Ge$_{0.5}$Sn$_{0.5}$ (Fd$\bar{3}$m, no. 227), randomly substituted solid solution | DFT-r2SCAN | atomic volume 28.7 Å^3/atom
InAlSe3 (C2/m) | r2SCAN+rVV10 | atomic volume 26.5 Å^3/atom
Sr2Ir2GaGe (P4mm) | DFT-r2SCAN | atomic volume 23.3 Å^3/atom
Sr$_{0.25}$Ca$_{1.75}$SiO$_{4}$ (P2$_{1}$/c, no. 14), randomly substituted solid solution | DFT-r2SCAN | atomic volume 12.5 Å^3/atom
ordered WSe$_{1.5}$S$_{0.5}$ (P$\bar{6}$m2, no. 187) | r2SCAN+rVV10 | atomic volume 20.0 Å^3/atom
xanthoconite (Ag$_{3}$AsS$_{3}$) | DFT-r2SCAN | atomic volume 21.8 Å^3/atom; vs expt.: volume = 21.53 Å³/atom (diffraction)
Sc5SeS5 (C2/m) | DFT-r2SCAN | atomic volume 19.6 Å^3/atom
As1 F1 Sr1 Zn1 (P4/nmm, no. 129) | DFT-r2SCAN | atomic volume 19.2 Å^3/atom
Au8 Ge3 Sr3 (Pnnm, no. 58) | DFT-r2SCAN | atomic volume 21.4 Å^3/atom
Mg$_{0.625}$Cr$_{0.375}$S (Fm$\bar{3}$m, no. 225), randomly substituted solid solution | DFT-r2SCAN | atomic volume 17.2 Å^3/atom
GdTi$_{0.375}$Al$_{0.625}$O$_{3}$ (Pnma, no. 62), randomly substituted solid solution | r2SCAN+U | atomic volume 11.0 Å^3/atom
Cu1 Sb1 Te1 (C2/m, no. 12) | r2SCAN+rVV10 | atomic volume 27.9 Å^3/atom